Simulation summary

Q: What does DFT-r2SCAN give for orthorhombic MgWO₄ (Pbcn, orthorhombic)?
A: The bulk modulus is 124 GPa.
When MgWO4 (wolframite, P2/c) is measured, the bulk modulus is 160 GPa (powder, high-pressure x-ray diffraction).

Q: What does DFT-r2SCAN give for trigonal Pt₃Ga₅Ge (P3m1, trigonal)?
A: The bulk modulus is 129 GPa.

Task: estimate the DFT-r2SCAN result for monoclinic ErScNi (Pm, monoclinic).
Answer: bulk modulus 73 GPa

Q: What does r2SCAN+rVV10 give for monoclinic InGa₃Te₄ (P2/m, monoclinic)?
A: The bulk modulus is 22 GPa.

Q: What does DFT-r2SCAN give for orthorhombic Sr₃NiCu₂ (Pnma, orthorhombic)?
A: The bulk modulus is 30 GPa.

Task: estimate the r2SCAN+rVV10 result for rhombohedral K₂Sr₁₄Ge₃Te₉ (R3, rhombohedral).
Answer: bulk modulus 32 GPa

Q: What does r2SCAN+U give for NaNi2Al2Ge2SbO12 (C2)?
A: The bulk modulus is 69 GPa.

Task: estimate the DFT-r2SCAN result for Zr₂AlC MAX phase.
Answer: bulk modulus 132 GPa

Q: What does r2SCAN+rVV10 give for Li2SrGeTe4 (I-42m)?
A: The bulk modulus is 30 GPa.

Task: estimate the DFT-r2SCAN result for KAsTe (R-3m).
Answer: bulk modulus 13 GPa

Q: What does DFT-r2SCAN give for monoclinic Y₂GeO₅ (C2/c, monoclinic)?
A: The bulk modulus is 84 GPa.

Task: estimate the DFT-r2SCAN result for orthorhombic BaHf₄N₆ (Cmmm, orthorhombic).
Answer: bulk modulus 165 GPa

Q: What does DFT-r2SCAN give for monoclinic La₄CrHfRu₂O₁₂ (P2₁/c, monoclinic)?
A: The bulk modulus is 184 GPa.

Task: estimate the r2SCAN+U result for CsFeSiO4 (Pna21).
Answer: bulk modulus 44 GPa

Q: What does DFT-r2SCAN give for Cu3AsSeS3 (Cm)?
A: The bulk modulus is 78 GPa.

Q: What does r2SCAN+rVV10 give for orthorhombic BeSnAs₂ (Pna2₁, orthorhombic)?
A: The bulk modulus is 70 GPa.

Q: What does DFT (LDA) give for NiB2 (Pmmn)?
A: The bulk modulus is 260 GPa.

Task: estimate the DFT-r2SCAN result for orthorhombic SrB₂Se₄ (Cccm, orthorhombic).
Answer: bulk modulus 40 GPa

Q: What does DFT-PBEsol give for orthorhombic VNiB₃ (Cmcm, orthorhombic)?
A: The bulk modulus is 292 GPa.

Q: What does r2SCAN+U+rVV10 give for triclinic Co₁₆MoO₄(TeO₆)₄(TeO₃)₃ (P1, triclinic)?
A: The bulk modulus is 62 GPa.

Q: What does r2SCAN+rVV10 give for tetragonal LaBiO (P4/nmm, tetragonal)?
A: The bulk modulus is 68 GPa.

Q: What does DFT-r2SCAN give for monoclinic Y₂Th₃N₆ (C2/m, monoclinic)?
A: The bulk modulus is 125 GPa.

Q: What does DFT-r2SCAN give for tetragonal SrLaAlO₄ (I4mm, tetragonal)?
A: The bulk modulus is 161 GPa.

Task: estimate the DFT-r2SCAN result for monoclinic Al₈SnO₁₄ (C2/m, monoclinic).
Answer: bulk modulus 179 GPa

Task: estimate the DFT-r2SCAN result for cubic TaNi₆Be (Fm3̄m, cubic).
Answer: bulk modulus 222 GPa

Q: What does DFT-r2SCAN give for bcc Ta?
A: The bulk modulus is 204 GPa.
Experiment gives it a bulk modulus of 200 GPa (300 K).

Task: estimate the DFT-r2SCAN result for cubic Rh₂In₃Sb (Pn3̄m, cubic).
Answer: bulk modulus 112 GPa

Q: What does r2SCAN+U give for MoB2O6 (Pmn21)?
A: The bulk modulus is 16 GPa.

Q: What does DFT-PBEsol give for rhombohedral TlPa₃O₈ (R3̄m, rhombohedral)?
A: The bulk modulus is 113 GPa.

Q: What does DFT-r2SCAN give for rhombohedral Y₂Te₂S (R3̄m, rhombohedral)?
A: The bulk modulus is 21 GPa.

Q: What does DFT-r2SCAN give for Al2O3 (C2/c)?
A: The bulk modulus is 216 GPa.
As measured, Al2O3 (R-3c) has a bulk modulus of 255 GPa.

Q: What does DFT-r2SCAN give for trigonal Ti₄SiB₇ (P3̄m1, trigonal)?
A: The bulk modulus is 230 GPa.